Computed values

Formula & Symmetry & Case & measured & Method & Remark & Result \\
\hline
Ga4TeSeS2 & - & sheet, +4% biaxial strain in its plane & - & PET-MAD-S 1.6 (machine-learned potential) & - & energy relative to the unstrained cell 25.80 meV/atom; mean in-plane stress, positive in tension 3.091 N/m \\
Mo$_2$WZrN$_4$ & P2/m & -1% biaxial strain parallel to (010) & - & PBEsol & - & lattice constant a 4.926 Å; lattice constant b 2.920 Å; lattice constant c 5.685 Å; density 10.62 g/cm³; mean distance to the nearest neighbour 2.159 Å; shortest distance from N to its first shell of neighbours 2.123 Å \\
WNbZr$_2$C$_4$ & C2/m & +2.4% strain applied along the [100] axis & - & PBE & - & density of states within about 0.2 eV of the Fermi level 0.312 states/eV per atom \\
TlGaSe$_2$ (thallium gallium selenide) & I222 & - & TlGaSe2 (I4/mcm): volume = 26.01 Å³/atom (diffraction) & MACE-MPA-0 (machine-learned potential) & - & volume 27.6 Å³/atom \\
ordered Sn$_{0.1}$Si$_{0.4}$Ge$_{0.5}$ & I-4m2 & - & - & GFN1-xTB (tight binding) & doubtful: the gap is so narrow that the bands may be inverted & hole mass (harmonic mean over directions) 0.146 m_e \\
Sn$_3$HfS$_4$Se$_4$ & - & isolated sheet & - & revPBE & doubtful & electron affinity 5.61 eV \\
BAlAsSb & R3m & - & - & PBE & without LO-TO splitting & highest zone-center phonon 586 cm-1 \\
Al$_2$BiLaO$_6$ & P4$_2$/mcm & -1% biaxial strain parallel to (001) & - & r²SCAN & - & calculated band gap 3.34 eV \\